GW (G0W0 from PBE) run on tetragonal perovskite TiPbO3 finished: calculated band gap = 3.49 eV
GGA-PBE run on β-MnO2 in P42/mnm finished: density of states within about 0.2 eV of the Fermi level = 0.187 states/eV per atom, largest spin moment on one atom = 2.444 μB [experiment: ordered moment = 2.34 μB (for Mn)]
MACE-MPA-0 (machine-learned potential) run on Cu2Nd2Mg in P4/mbm, -2.4% equibiaxial strain in (001) finished: energy relative to the unstrained cell = 4.157 meV/atom, mean in-plane stress, positive in tension = -1.073 GPa
GGA-PBEsol run on MgGaB2C2 in Pmm2 finished: energy of formation = 0.22 eV per atom
r²SCAN run on Pt3CoGe2Si2 in Pm finished: volume = 14.8 Å³ per atom
MACE-MPA-0 (machine-learned potential) run on Sn2GePb5 in Pmm2, +3% equibiaxial strain in (001) finished: volume = 38.7 Å³ per atom
WC run on ordered KTa0.5Nb0.5O3 in Fm-3m finished: volume = 12.7 Å³ per atom
GGA-PBEsol run on Sn2GeSb in Cm finished: volume = 25.1 Å³ per atom
GGA-PBEsol run on PbSnTe2 in R-3m (remark: without LO-TO splitting) finished: top optical phonon = 110 cm⁻¹ [experiment: Pb0.5Sn0.5Te (alloy, cubic rocksalt, Fm-3m): highest zone-centre phonon = 29.04 cm⁻¹ (5 K, inelastic neutron scattering)]
LDA run on SbTe4 in P4/mcc, at the lattice parameters of NbTe4 finished: lowest optical phonon at the zone centre (negative if imaginary) = -28.62 cm⁻¹
GFN1-xTB (tight binding) run on ordered Si0.5Ge0.5 in Iba2, +3.6% equibiaxial strain in (001) finished: volume = 22.5 Å³ per atom
optB88-vdW run on Zr3Si3N8 in P-6, at the lattice parameters of Ge3Si3N8 finished: calculated smallest direct gap = 1.231 eV
GGA-PBE run on NbNi4Li3O8 in C2/m, spin-polarized, FM (remark: doubtful) finished: net moment = 0.46 μB per atom
GGA-PBE run on ordered AlP0.4As0.6 in R3m (remark: without LO-TO splitting) finished: top optical phonon = 441 cm⁻¹
r²SCAN+rVV10 run on M'-YTaO4 in P2/c, started as P2/c (remark: doubtful: it includes the strain energy of another functional's geometry) finished: energy of formation = -3.66 eV per atom [experiment: formation enthalpy = -2067 kJ/mol, or -3.571 eV/atom (M' monoclinic, powder, 298 K, oxide melt solution calorimetry with literature oxide enthalpies)]
LDA run on La2LuAlO6 in C2/m, -0.8% uniaxial strain along [001] finished: hole mass (harmonic mean over directions) = 1.355 m_e, energy relative to the unstrained cell = 0.709 meV/atom, uniaxial stress, positive in tension = -2.166 GPa
SevenNet-0 (machine-learned potential) run on Pd6GeSi2 in P-6 (remark: without LO-TO splitting) finished: top optical phonon = 312 cm⁻¹
GGA-PBE run on NbZrO4 in P4/mmm finished: volume = 10.9 Å³ per atom
rigid-ion Morse (force field) run on CoMgO2 in R3m (remark: not the ground state) finished: bulk modulus = 120 GPa
GLLB-SC run on LiC in Immm, -2% equibiaxial strain in (001) (remark: doubtful) finished: mean electron mass = 0.73 electron masses
Stillinger-Weber (force field) run on ZnHgCdS3 in P3m1, -1% equibiaxial strain in (0001) finished: volume = 22.8 Å³ per atom
GGA-PBE run on CrZrN2 in P4/mmm finished: net moment = 0.71 μB per atom
r²SCAN+rVV10 run on AlBAs2 in C2/m, on the lattice of AlBSb2 finished: density of states within about 0.2 eV of the Fermi level = 0.392 states/eV per atom
GGA-PBE run on BiRbCs2F6 in Fm-3m finished: mean electron mass = 0.96 electron masses
PET-OMat-S (machine-learned potential) run on LiPdGaF6 in P-31c, +2% biaxial strain in the (0001) plane finished: energy relative to the unstrained cell = 2.987 meV/atom, mean in-plane stress, positive in tension = 1.979 GPa
GGA-PBE run on AlGaO3 in R3c, uniaxially strained by -3% along [0001], zero transverse strain (remark: doubtful) finished: uniaxial stress, positive in tension = -11.60 GPa
PET-MAD-S 1.6 (machine-learned potential) run on Si3H, two-dimensional crystal (remark: without LO-TO splitting) finished: top optical phonon = 2160 cm⁻¹
r²SCAN run on wurtzite AlSb finished: bulk modulus = 56 GPa [experiment: AlSb (F-43m): bulk modulus = 59.4 GPa (300 K)]
GGA-PBEsol run on Co3GeSnS2 in R-3m, -1.5% equibiaxial strain in (0001) finished: density of states within about 0.2 eV of the Fermi level = 0.632 states/eV per atom, largest spin moment on one atom = 0.000 μB, energy relative to the unstrained cell = 4.661 meV/atom, mean in-plane stress, positive in tension = -3.587 GPa
GGA-PBEsol run on LaAuSi in I41md finished: density of states within about 0.2 eV of the Fermi level = 0.745 states/eV per atom
LDA run on ScB5N6 in R32 finished: mean electron mass = 0.67 electron masses
r²SCAN run on As, two-dimensional crystal finished: calculated smallest direct gap = 1.128 eV